Task: estimate the r²SCAN+D3(BJ) result for 4H-stannic sulfide (+1% biaxial strain in the (0001) plane).
Answer: energy relative to the unstrained cell 2.209 meV/atom and mean in-plane stress, positive in tension 1.555 GPa

Q: What does PBEsol give for zinc-blende SiGe (space group F-43m, cubic) (at 1.5 GPa)?
A: The volume is 21 Å³/atom.

Q: What does PBEsol give for Au7Co (space group Fm-3m) (remark: not the ground state)?
A: The formation energy is 0.1 eV/atom.

Task: estimate the PET-OMat-S (machine-learned potential) result for GaW2C (space group P6_3/mmc, hexagonal).
Answer: volume 14 Å³/atom

Q: What does PBEsol give for SnSc3O (space group Pm-3m, cubic)?
A: The density of states within about 0.2 eV of the Fermi level is 0.950 states/eV per atom, the shear modulus (Hill average) is 38.33 GPa, the Young's modulus (Hill average) is 103.0 GPa, the elastic constant C11 is 145.3 GPa, the elastic constant C12 is 91.53 GPa and the elastic constant C44 is 48.63 GPa.

Task: estimate the optB86b-vdW result for W5Nb3 (space group Im-3m, cubic).
Answer: volume 17 Å³/atom

Task: estimate the r²SCAN result for InSn2Au (space group P4/mmm, tetragonal).
Answer: formation energy 0.1 eV/atom

Q: What does HSE06 give for Heusler InNi2Mg (remark: without LO-TO splitting)?
A: The highest zone-center phonon frequency is 279 cm-1.

Task: estimate the HSE06 result for Ga3BN2P2 (space group P-4m2, tetragonal).
Answer: calculated band gap 1.0 eV

Q: What does PBEsol give for In4PAsSb2 (space group Pmm2, orthorhombic) (-0.5% biaxial strain in the (001) plane)?
A: The lowest optical phonon at the zone centre (negative if imaginary) is 32.59 cm⁻¹.

Task: estimate the r²SCAN+D3(BJ) result for WRb2O2F4 (space group C2/m, monoclinic).
Answer: lowest optical phonon at the zone centre (negative if imaginary) 63.69 cm⁻¹, mean electronic relative permittivity 2.549 and long-wavelength refractive index (mean over directions) 1.596

Task: estimate the r²SCAN0 result for AlGa5NP5 (space group Cm, monoclinic).
Answer: volume 18 Å³/atom

Q: What does r²SCAN give for NbHfCN (space group I4_1md, tetragonal)?
A: The resistivity from phonons at 300 K (in the basal plane) is 28.89 μΩ cm, the resistivity from phonons at 300 K (along c) is 157.8 μΩ cm, the electron-phonon coupling constant λ is 1.070 and the electrons' mean free path at 300 K is 2.737 nm.

Q: What does r²SCAN give for CaAlGa2 (space group Cmcm)?
A: The density of states within about 0.2 eV of the Fermi level is 0.342 states/eV per atom.

Q: What does PBEsol give for chalcopyrite CGSe (space group I-42d, tetragonal) (+1% biaxial strain in the (100) plane, other dimensions held) (remark: without LO-TO splitting)?
A: The highest zone-center phonon frequency is 236 cm-1.
Measurements on unstrained CuGaSe2 (I-42d) find a highest zone-centre phonon of 257 cm⁻¹ (polarised infrared reflectivity).

Q: What does CAM-B3LYP+SOC give for NaBiTi2O6 (BNT) (space group P4mm, tetragonal)?
A: The calculated band gap is 6.7 eV.
In the lab, Bi0.5Na0.5TiO3 (rhombohedral perovskite, R3c) shows a band gap of 3.3 eV.